cubic YScCuNi (No. 216) was studied in SevenNet-l3i5 (machine-learned potential), where its energy of formation equals -0.33 eV/atom. Within rVV10, trigonal TaWS3Te (No. 156) (uniaxially strained by +3% along [1-100], zero transverse strain) is found to have a lowest optical phonon at the zone centre (negative if imaginary) of 19.57 cm⁻¹. tetragonal Sc2TiSiC (No. 123) was studied in PBEsol, where its density of states within about 0.2 eV of the Fermi level equals 0.636 states/eV per atom, its shear modulus (Hill average) equals 95.16 GPa, its Young's modulus (Hill average) equals 229.9 GPa, its elastic constant C11 equals 288.6 GPa, its elastic constant C12 equals 31.62 GPa and its elastic constant C13 equals 54.66 GPa. tetragonal CsZn4BiAs2 (No. 123) (-2% strain applied along the [001] axis) was studied in PET-OMat-S (machine-learned potential), where its lowest optical phonon at the zone centre (negative if imaginary) equals -30.68 cm⁻¹. Within r2SCAN, Mg2SeTe (P4/mmm) is found to have a lowest optical phonon at the zone centre (negative if imaginary) of 37.23 cm⁻¹. Ir4PdAuZn6 (I4/mmm) was studied in r2SCAN+D3(BJ)-ATM+SOC, where its computed band gap equals 0.00 eV. tetragonal SrRu2GaAs (No. 107) was studied in HSE06, where its volume equals 19.3 Å³/atom. monoclinic ordered Cd0.25Hg0.75F2 (No. 6) was studied in r2SCAN, where its mean electronic relative permittivity equals 3.520 and its long-wavelength refractive index (mean over directions) equals 1.876. Pb2TeBr2 (R-3m) (on the lattice of Pb2TeI2) was studied in optB88-vdW, where its computed band gap equals 1.76 eV. rhombohedral ZnTlAs3O6 (No. 146) was studied in MACE-MPA-0 (machine-learned potential), where its lowest optical phonon at the zone centre (negative if imaginary) equals 32.02 cm⁻¹. bismuthinite (Bi2S3) (Pnma) (-0.75% biaxial strain in the (100) plane) was studied in MACE-MPA-0+D3(BJ) (machine-learned potential) (remark: without LO-TO splitting), where its top optical phonon equals 304 cm-1. KNiF2Cl2 (P4/mmm) was studied in PBEsol, where its lowest optical phonon at the zone centre (negative if imaginary) equals 79.95 cm⁻¹. Within HSE06, scheelite-type YVO4 is found to have a lowest optical phonon at the zone centre (negative if imaginary) of 150.3 cm⁻¹. tetragonal SrTaNO2 (No. 99) was studied in HSE06, where its volume equals 13.5 Å³/atom. Within HSE06, monoclinic ordered Ga1.5Al0.5NSb (No. 8) is found to have an energy of formation of -0.26 eV/atom. Within r2SCAN, GaBN2 (Cm) is found to have a volume of 8.5 Å³/atom. monoclinic ordered Ba0.5Sr0.25Ca0.25S (No. 10) (+0.75% strain applied along the [100] axis) was studied in PBEsol, where its volume equals 28.1 Å³/atom. tetragonal TiNiCuSi2 (No. 119) (in the unit cell of ZrNiCuSi2) was studied in HISS, where its density of states within about 0.2 eV of the Fermi level equals 0.270 states/eV per atom. Within LDA (VWN), rhombohedral Sc2Ti3Ir (No. 166) is found to have a net moment of 0.24 μB/atom. trigonal Ti3S2Se4 (No. 164) (in the unit cell of Ge3S2Se4) was studied in r2SCAN+rVV10, where its lowest optical phonon at the zone centre (negative if imaginary) equals 20.61 cm⁻¹. trigonal BeCdHgS3 (No. 156) was studied in PBEsol, where its elastic constant C13 equals 51.12 GPa, its elastic constant C33 equals 141.6 GPa, its elastic constant C44 equals 19.69 GPa, its Poisson's ratio (Hill average) equals 0.362, its longitudinal speed of sound in a polycrystal equals 4.099 km/s and its transverse speed of sound in a polycrystal equals 1.903 km/s. tetragonal Mo2RuIr5Al4 (No. 139) (-0.8% strain applied along the [100] axis) was studied in LDA, where its computed band gap equals 0.00 eV. monoclinic Pt5Sn (No. 12) was studied in TPSS, where its density of states within about 0.4 eV of the Fermi level equals 0.785 states/eV per atom. Within MACE-MPA-0 (machine-learned potential), tetragonal Pt4Pd6LiAg (No. 139) (remark: without LO-TO splitting) is found to have a top optical phonon of 300 cm-1. rhombohedral GaBiSbInO6 (No. 146) (under an applied pressure of 2 GPa) was studied in evGW@r2SCAN, where its computed band gap equals 4.55 eV. Within r2SCAN+D3(BJ), orthorhombic BSeCl (No. 38) is found to have a lowest optical phonon at the zone centre (negative if imaginary) of 67.17 cm⁻¹. rhombohedral CsNdO2 (No. 166) (under an applied pressure of 8 GPa) was studied in PBEsol, where its volume equals 17.6 Å³/atom. Measurements on CsNdO2 (P63/mmc) at ambient pressure find a volume of 20.03 Å³/atom (diffraction). Within LDA (VWN), rhombohedral ScAgSe2 (No. 160) (+3% strain applied along the [0001] axis) is found to have a computed band gap of 0.62 eV. Within WC, trigonal ZrW5N6 (No. 164) is found to have a density of states within about 0.4 eV of the Fermi level of 0.559 states/eV per atom. tetragonal Cs3Au2Cl2Br3 (No. 139) was studied in PBEsol, where its mean electron mass equals 0.31 m_e. Within PBEsol, rhombohedral Au2CuPd2Sn (No. 160) (in the unit cell of Au2CuIn2Sn) (remark: doubtful: a control may not isolate what it is meant to, or may not be quite as described) is found to have a mean distance to the nearest neighbour of 2.686 Å and a mean distance from the Pd site to its first shell of neighbours of 2.801 Å. Within rev-vdW-DF2, trigonal ordered Hf0.5Ti0.5SeTe (No. 164) is found to have a lowest optical phonon at the zone centre (negative if imaginary) of 34.91 cm⁻¹.